DFT results

* Al4Se3S (space group P3m1), +1.5% isotropic strain within the (0001) plane: GW (G0W0 from PBE) calculated Eg (direct) 2.979 eV
* CuPt-ordered InGaSb2, ε = +2.4% along [0001], all other strain components zero: SevenNet-0 (machine-learned potential) E(ε) − E(0) 3.338 meV atom⁻¹, stress along the uniaxial loading direction (positive for tension) 1.307 GPa
* GaB2N3 (space group P-6m2): rev-vdW-DF2 density of states within about 0.4 eV of the Fermi energy 0.278 states/eV per atom
* lanthanum bismuth gallium oxide LaBiGa2O6 (space group P4/mmm): GGA-PBE (remark: doubtful) CBM effective mass 0.43 m_0
* scandium ruthenium iron oxide Sc2RuFeO6 (space group C2/m): GGA-PBEsol calculated energy band gap 0.0 eV
* K2TaBiO6 (space group Fm-3m): GGA-PBEsol CBM effective mass 0.26 m_0
* potassium zinc bismuth arsenide K4ZnBiAs (space group R3m): r²SCAN calculated Eg (direct) 0.925 eV
* GeSi2N4 (space group P21/m), +1.6% uniaxial strain along [001]: r²SCAN+D3(BJ) calculated energy band gap 3.9 eV
* strontium scandium bismuth oxide Sr2ScBiO6 (space group P4/mmm): SevenNet-0 (machine-learned potential) Hill-averaged shear modulus GH 52.41 GPa, Hill Young's modulus EH 136.7 GPa, elastic constant C11 245.4 GPa, elastic constant C12 54.83 GPa, elastic constant C13 51.98 GPa, elastic constant C33 236.6 GPa
* NaSr2O6Cl (space group Fm-3m): MACE-MPA-0 (machine-learned potential) V/N 12 Å^3/atom
* smithsonite (zinc(II) carbonate) (space group R-3c), [0001] axis strained uniaxially by -1.2%: GGA-PBEsol E(ε) − E(0) 0.635 meV atom⁻¹, stress along the uniaxial loading direction (positive for tension) -1.456 GPa
* MoSe2, sheet, +1% biaxial strain in its plane: HSE06@PBE electron affinity 3.6 eV
* MoW3S8 (space group Imm2), +1.2% uniaxial strain along [001]: PBE+D3(BJ) V/N 18 Å^3/atom
* zirconium tantalum titanium silicide ZrTaTi6Si8 (space group Pmm2), at 4 GPa: r²SCAN density of states within about 0.4 eV of the Fermi energy 0.531 states/eV per atom
* titanium chromium aluminum nitride Ti4CrAlN2 (space group P-6m2), [0001] axis strained uniaxially by +1%: GGA-PBEsol average strain perpendicular to the loading direction -0.165 %
* potassium europium silver arsenide KEuAg2As2 (space group P-3m1): PET-OMat-S (machine-learned potential) lowest Γ-point phonon frequency excluding acoustic modes (imaginary reported as negative) 59.63 cm-1
* barium calcium zirconium oxide BaCaZr2O6 (space group P4/mmm): vdW-DF-cx (remark: doubtful: it includes the strain energy of another functional's geometry) formation energy -3.5 eV per atom
* GeBi4Te7 (space group P-3m1), at 4 GPa: rev-vdW-DF2 V/N 31 Å^3/atom
* potassium lithium selenide KLiSe (space group P4/nmm), ε = +1.6% along [100], all other strain components zero: PBE+D4 E(ε) − E(0) 0.977 meV atom⁻¹, stress along the uniaxial loading direction (positive for tension) 0.797 GPa
* hafnium tungsten nitride HfWN2 (space group Imm2): GGA-PBEsol density of states within about 0.2 eV of the Fermi energy 0.271 states/eV per atom
* CoPt2Cu (space group Pmmm): GGA-PBEsol net magnetic moment μ 0.7 Bohr magnetons per atom
* Al4PAs3 (space group P-4m2): PBE+D3(BJ) CBM effective mass 0.31 m_0
* TaRu2 (space group Fd-3m): r²SCAN density of states within about 0.2 eV of the Fermi energy 1.144 states/eV per atom
* Ga4P3N (space group Amm2): GFN1-xTB (tight binding) lowest Γ-point phonon frequency excluding acoustic modes (imaginary reported as negative) 69.64 cm-1
* Mg2STe (space group P4/mmm), at 8 GPa: GLLB-SC CBM effective mass 0.31 m_0
* Ta4Ru2C3N3 (space group P-62m), -1.5% isotropic strain within the (10-10) plane: GGA-PBEsol V/N 10 Å^3/atom
* rock-salt NaBr (space group Fm-3m): r²SCAN mass density 3.265 g/cm³, mean NN distance 2.969 Å, unit-cell parameter a 5.937 Å, mean distance between the sodium site and the 6 closest atoms 2.969 Å [experimental value: density = 3.2 g/cm³ (cubic, 298 K), a = 5.97 Å (298 K)]
* yttrium scandium gallium nitride YSc2GaN4 (space group P2/m): GGA-PBEsol V/N 12 Å^3/atom
* Pb6S5Se (space group C2/m), at 4 GPa: r²SCAN longest center-to-vertex distance in the Pb coordination polyhedron 2.992 Å, ΔV/V -6.000 %
* lead titanium tin oxide Pb3Ti2SnO9 (space group P4mm): GGA-PBEsol (remark: doubtful) c 12.68 Å
* intermetallic FeCoPtNi (space group Pmmm), -0.75% isotropic strain within the (001) plane: rVV10 density of states within about 0.2 eV of the Fermi energy 0.654 states/eV per atom, average vF 3.613 10⁵ m/s, spin polarization around the Fermi energy -42.68 %, largest atomic spin magnetic moment 2.849 Bohr magnetons
* B2 ZrRu (space group Pm-3m): GGA-PBE density of states within about 0.2 eV of the Fermi energy 0.303 states/eV per atom